Q: What does LDA give for wurtzite ZnS (P6_3mc)?
A: The average volume per atom is 19.0 Å^3/atom.
In the lab, ZnS (P63mc) shows a volume of 19.81 Å³/atom (diffraction).

Q: What does HSE give for Pb2ZrTiO6 (P4/mmm)?
A: The calculated smallest valence-to-conduction band gap at the same k-point is 3.588 eV.